compound  symmetry  system  functional  remark  result  measured
MgZn$_2$F$_6$  P-31m, trigonal  (10-10) face, t$_{film}$ = 13.3 Å  DFT-HSE06  -  mean distance to the nearest neighbour 1.986 Å; distance between the film's outermost nuclei 11.94 Å; shortest distance between two atoms 1.884 Å  -
LiAgCu4Ga2S8  Amm2  -  DFT-r2SCAN  doubtful: it includes the strain energy of another functional's geometry  formation energy -0.55 eV per atom  -
CdZn2Se3  Cc  (010) surface, 18.4 Å film  DFT-HSE06  -  computed smallest direct gap 2.261 eV  -
Y$_2$ScGaN  P4/mmm, tetragonal  neutral Ga$_\text{Sc}$, 30-site supercell, all Δμ = 0 relative to the elemental phases  SevenNet-l3i5 (machine-learned potential)  -  formation energy 1.07 eV  -
Ta$_4$B$_3$Sn  P6$_3$/mmc, hexagonal  neutral V$_\text{B}$ (site 2 of 2), calculated in a cell of 48 atoms  DFT-PBEsol  -  density of states within about 0.4 eV of the Fermi level 0.303 states/eV per atom  -
LiDySe$_2$  R-3m, rhombohedral  -  DFT-HSE06  -  computed band gap 0.00 eV  -
Hf$_4$TaSe$_{10}$  C2/m, monoclinic  neutral H$_\text{i}$, calculated in a cell of 30 atoms  HISS  -  density of states within about 0.4 eV of the Fermi level 0.148 states/eV per atom  -
hexagonal WSi$_2$  P6$_2$22, hexagonal  Rh$_\text{Si}$, substituted fraction x = 1/18  mBEEF  doubtful: it includes the strain energy of another functional's geometry  substitution energy 0.01 eV  -
Co$_3$Ga$_2$Al  P4/mmm, tetragonal  neutral N$_\text{i}$, calculated in a cell of 24 atoms  PBEsol+DMFT  -  largest lasting moment of a d shell in the paramagnet 0.326 μB; largest instantaneous moment of a d shell 1.398 μB  -
PdPtGe  P6$_3$mc, hexagonal  Al$_\text{Ge}$, substituted fraction x = 1/12  DFT-r2SCAN  -  lattice constant a 4.088 Å; lattice constant c 6.611 Å; mean distance from the doped site to its 7 nearest neighbours 2.537 Å; change in volume per atom -0.184 %  -
TaTi$_2$O$_6$  P-31m, trigonal  (11-20) face, t$_{film}$ = 9.9 Å  DFT-r2SCAN  -  largest spin moment on one atom 0.640 μB  -
LuSi$_2$TaO$_8$  I-4m2, tetragonal  neutral V$_\text{Si}$ (site 2 of 2), 36-site supercell, all Δμ = 0 relative to the elemental phases  SOGGA  doubtful: it includes the strain energy of another functional's geometry  formation energy 11.30 eV  -
L12 YbTl$_3$  -  -  DFT-HSE06  4f levels left out  computed band gap 0.00 eV  -
Se  Pm-3m, cubic  (111) face, t$_{film}$ = 16.1 Å  WC  doubtful  density of states within about 0.2 eV of the Fermi level 0.556 states/eV per atom  -
BaSbSe2F  P21/c  sheet, 1 layer  rVV10  -  electron affinity 4.61 eV  -
Ga$_4$P$_3$Sb  I-42m, tetragonal  (100) face, t$_{film}$ = 5.6 Å  DFT-PBEsol  doubtful: the cells may differ in a second way, such as a distortion that only some of them made, so their differences needn't come from the stated change  surface energy 0.88 J/m²  -
HfS$_2$Br$_2$  C2/m, monoclinic  -  PET-OMat-S+D3(BJ) (machine-learned potential)  -  volume 25.3 Å³ per atom  -
GaP  P4$_2$/mnm, tetragonal  -  DFT-PBEsol  -  volume 21.2 Å³ per atom  GaP (F-43m): volume = 20.24 Å³/atom (diffraction)
LaAuSTe  R-3m  sheet, 2 layers  LDA (VWN)  -  density of states within about 0.2 eV of the Fermi level 0.035 states/eV per atom  -
Hf3TiSe4Te4  P3m1  Ta substituting for Hf (next to 3 Se and 3 Te), 1 in 9  rVV10  -  substitution energy 1.81 eV  -
La$_6$AgAuO$_{12}$  C2/m, monoclinic  -  DFT-HSE06  -  median energy of the optical transitions 8.783 eV  -
willemite-type Zn$_2$GeO$_4$  -  neutral V$_\text{Ge}$, 42-site supercell, all Δμ = 0 relative to the elemental phases  DFT-r2SCAN  -  formation energy 10.15 eV  -
Y$_4$Bi$_3$PS$_4$  I-42m, tetragonal  -  PET-OMat-S (machine-learned potential)  -  formation energy -1.29 eV per atom  -
GdVO$_4$  I4$_1$/amd, tetragonal  -  DFT-r2SCAN  -  formation energy -3.25 eV per atom  -